Compound & Space group & Method & V/N [Å³ per atom] & experiment \\
\hline
tetragonal spinel copper chromite & - & HSE06 hybrid DFT & 10.1 & volume 10.13 Å³/atom (295 K, diffraction) \\
Rb2TiOCl4 & P4mm & r2SCAN+rVV10 & 27.1 & - \\
SmTcPO & P4/nmm & r2SCAN meta-GGA & 16.6 & - \\
indium monosulfide & Pnma, orthorhombic & r2SCAN meta-GGA & 26.9 & InS (Pnnm): volume 23.29 Å³/atom (diffraction) \\
Cs3K2ThP3 & P-1, triclinic & r2SCAN+rVV10 & 38.2 & - \\
AlTeBr3Cl4 & R3, rhombohedral & r2SCAN+D4 & 32.1 & - \\
Ta5GeB2 & I4/mcm, tetragonal & DFT (PBE) & 14.4 & - \\
cubic zirconium trialuminide & - & DFT (PBEsol) & 16.9 & ZrAl3 (I4/mmm): volume 17.34 Å³/atom (diffraction) \\